Simulation summary

Formula	Symmetry	System	expt.	Method	Average volume per atom [Å³/atom]
Cd2GeZnS4	Amm2	at 6 GPa	-	PBE+D3(BJ)	17.7
RuZrN2	R-3m, rhombohedral	-	-	r²SCAN	10.6
Mo2HfN3	P63/mmc, hexagonal	(11-20)-plane biaxial strain: +2%	-	r²SCAN	10.8
GeSi9	Cm	-	-	GFN1-xTB (tight binding)	22.2
Ca3BN3	P4/mmm, tetragonal	uniaxial strain ε = +0.75% along [100]	unstrained Ca3BN3 (P4/mmm): volume 14.78 Å³/atom (diffraction)	PET-OMat-S (machine-learned potential)	14.9
PbAs2S4	Pnma, orthorhombic	uniaxial strain ε = -2.25% along [001]	unstrained PbAs2S4 (Pnma): volume 23.16 Å³/atom (diffraction)	PET-MAD-S 1.6 (machine-learned potential)	23.7
Pb3Pd8Si	P-6m2, hexagonal	under an applied pressure of 8 GPa	-	PET-MAD-S 1.6 (machine-learned potential)	16.3
Sn3Ge3N8	R-3m, rhombohedral	-	-	GGA-PBEsol	11.6
Li2BC2	I4/mmm, tetragonal	-	-	GGA-PBE	9.8
FeZrBa2O6	Fm-3m, cubic	under an applied pressure of 6 GPa	-	MACE-MPA-0 (machine-learned potential)	13.6
hcp aluminum	P63/mmc, hexagonal	-	Al (Fm-3m): volume 16.60 Å³/atom (diffraction)	PET-MAD-S 1.6 (machine-learned potential)	16.0
Rb2MoPAs	Immm	-	-	GGA-PBEsol	28.3